Simulation summary

| Formula | Space group | System | Theory | Theoretical band-gap energy [eV] | measured |
|---|---|---|---|---|---|
| Mg₃CdO₄ | I4/mmm | - | HSE06 hybrid DFT | 2.8 | - |
| Mg₂Ni₃O₈ | C2/m | - | r2SCAN+U | 1.4 | - |
| MgGaBr₃ | Pnma | - | DD-r2SCANH with spin-orbit coupling | 4.4 | - |
| Ge₂SiO₆ | P4₂/mnm | - | HSEsol | 5.0 | - |
| NaLiGa2Te4 | I-4 | - | r2SCAN+rVV10 | 2.0 | - |
| Ca2AlZr3N4 | P63/mmc | - | r2SCAN meta-GGA | 0.0 | - |
| Lu2O2Te | Amm2 | - | r2SCAN meta-GGA | 1.4 | - |
| InAs₂O₆ | R3c | - | HSE06 hybrid DFT | 3.6 | - |
| NiCoRh₄O₈ | F-43m | - | r2SCAN meta-GGA | 0.8 | - |
| ThAgAsO | P4/nmm | start: HSE06 | GW (G₀W₀@HSE06) | 0.6 | - |
| NaLi₃Mg₂Ge₂Se₈ | P1 | - | HSEsol | 2.6 | - |
| KVO₃·H₂O | P2₁2₁2₁ | - | HSE06 hybrid DFT | 4.7 | - |
| CaCd₃S₄ | Pmn2₁ | - | HSE06 hybrid DFT | 2.8 | - |
| Ag₂GeS₃ | Cmc2₁ | - | HSE06 hybrid DFT | 1.7 | band gap = 1.98 eV (optical absorption edge) |
| Na₂Cu₂MgZnTe₄ | P2₁/m | - | HSE06 with spin-orbit coupling | 1.2 | - |
| Li₇TaO₆ | R3 | - | r2SCAN+rVV10 | 5.0 | - |